{"formula": "Mo₃InTe₃", "sg": "P6₃/m", "case": "selenium-for-tellurium substitution, 8.33% Se doping", "xc": "PBE", "unit-cell parameter a [Å]": 9.651, "unit cell dimension c [Å]": 4.595, "avg. dopant–NN distance (4 neighbors) [Å]": 2.667, "per-atom volume change ΔV/V_0 [%]": -0.297}
{"formula": "yellow TlI", "xc": "rev-vdW-DF2", "unit-cell parameter a [Å]": 4.595, "unit cell dimension b [Å]": 12.94, "unit cell dimension c [Å]": 5.244, "theoretical density [g/cm3]": 7.059, "mean nearest-neighbour distance [Å]": 3.341, "average interlayer spacing [Å]": 6.468, "observed": "a = 4.582, b = 12.92, c = 5.251 Å (diffraction, on the paper's own axes), density 7.1 g/cm³ (298 K)"}
{"formula": "Pt3CuAl4", "sg": "R3", "xc": "r2SCAN", "unit-cell parameter a [Å]": 6.853, "unit cell dimension c [Å]": 8.415}
{"formula": "NbZrCN", "sg": "P3m1", "xc": "PBE", "unit-cell parameter a [Å]": 3.146, "unit cell dimension c [Å]": 5.466, "theoretical density [g/cm3]": 7.448, "mean nearest-neighbour distance [Å]": 2.248, "average bond length from Nb to its 6 closest atoms [Å]": 2.241}
{"formula": "ZnCd₂Se₂Te", "sg": "P3m1", "case": "bismuth-for-selenium substitution (next to 4 Cd), 25% Bi doping", "xc": "r2SCAN", "unit-cell parameter a [Å]": 4.326, "unit cell dimension c [Å]": 11.06, "avg. dopant–NN distance (4 neighbors) [Å]": 2.913, "per-atom volume change ΔV/V_0 [%]": 3.852}
{"formula": "Ge", "sg": "P3̄m1", "case": "phosphorus on a lattice site, 1 in every 36 substituted", "xc": "PBEsol", "unit-cell parameter a [Å]": 4.019, "unit cell dimension c [Å]": 6.567, "avg. dopant–NN distance (4 neighbors) [Å]": 2.417, "per-atom volume change ΔV/V_0 [%]": -0.475}
{"formula": "orthorhombic Sr₂Si", "xc": "PBE", "unit-cell parameter a [Å]": 8.129, "unit cell dimension b [Å]": 5.151, "unit cell dimension c [Å]": 9.607, "theoretical density [g/cm3]": 3.357, "mean nearest-neighbour distance [Å]": 3.208, "shortest interatomic distance d_min [Å]": 3.183, "observed": "a = 8.13, b = 5.16, c = 9.54 Å (diffraction, on the paper's own axes)"}
{"formula": "AgP2VSe6", "sg": "C2", "xc": "r2SCAN+D3(BJ)", "unit-cell parameter a [Å]": 6.340, "unit cell dimension b [Å]": 10.99, "unit cell dimension c [Å]": 6.950, "theoretical density [g/cm3]": 4.985, "mean nearest-neighbour distance [Å]": 2.297, "∠(a, c) of the conventional cell [deg]": 107.1, "observed": "a = 6.34, b = 11.02, c = 6.982 Å (on the paper's own axes)"}
{"formula": "ordered Sn₀.₇₅Si₀.₂₅S₂", "sg": "C2/m", "xc": "PBE+D3(BJ)", "unit-cell parameter a [Å]": 11.57, "unit cell dimension b [Å]": 7.142, "unit cell dimension c [Å]": 6.177, "theoretical density [g/cm3]": 4.168, "mean nearest-neighbour distance [Å]": 2.441, "∠(a, c) of the conventional cell [deg]": 90.21}
{"formula": "double perovskite Ba2NiMoO6", "sg": "Fm-3m", "xc": "PBE", "unit-cell parameter a [Å]": 8.105, "observed": "a = 8.041 Å (295 K, neutron powder diffraction)"}
{"formula": "ordered CdS₀.₆Se₀.₄", "sg": "R3m", "xc": "PBE", "unit-cell parameter a [Å]": 4.269, "unit cell dimension c [Å]": 52.35}
{"formula": "GdPtBi", "sg": "F4̄3m", "xc": "PBE", "unit-cell parameter a [Å]": 6.789, "observed": "a = 6.68 Å (single crystal, X-ray diffraction)"}